Simulation summary

- orpiment (As₂S₃): MACE-MPA-0 (a learned potential that was trained on PBE), at its own relaxed structure and not DFT's volume 28.0 Å³/atom; vs experiment: volume = 23.38 Å³/atom (diffraction)
- m-HfO₂: revPBE volume 12.0 Å³/atom; vs experiment: volume = 11.53 Å³/atom (diffraction)
- portlandite Ca(OH)₂: PET-OMat (a learned potential that was trained on PBE), at its own relaxed structure and not DFT's volume 11.2 Å³/atom; vs experiment: volume = 10.96 Å³/atom (298 K, diffraction)
- intermetallic Ti₂Ag [I4/mmm, no. 139]: vdW-DF-cx volume 16.7 Å³/atom
- PbBiO₂Cl [Cmcm, no. 63]: BEEF-vdW volume 21.0 Å³/atom; vs experiment: volume = 19.49 Å³/atom (diffraction)
- platinum boride Pt₂B [P6₃/mmc, no. 194]: HSE volume 12.7 Å³/atom
- W5B21 [P63/m]: HSE volume 8.4 Å³/atom
- wolframite-type MnMoO₄: BLYP volume 11.7 Å³/atom; vs experiment: MnMoO4 (C2/m): volume = 14.23 Å³/atom (diffraction)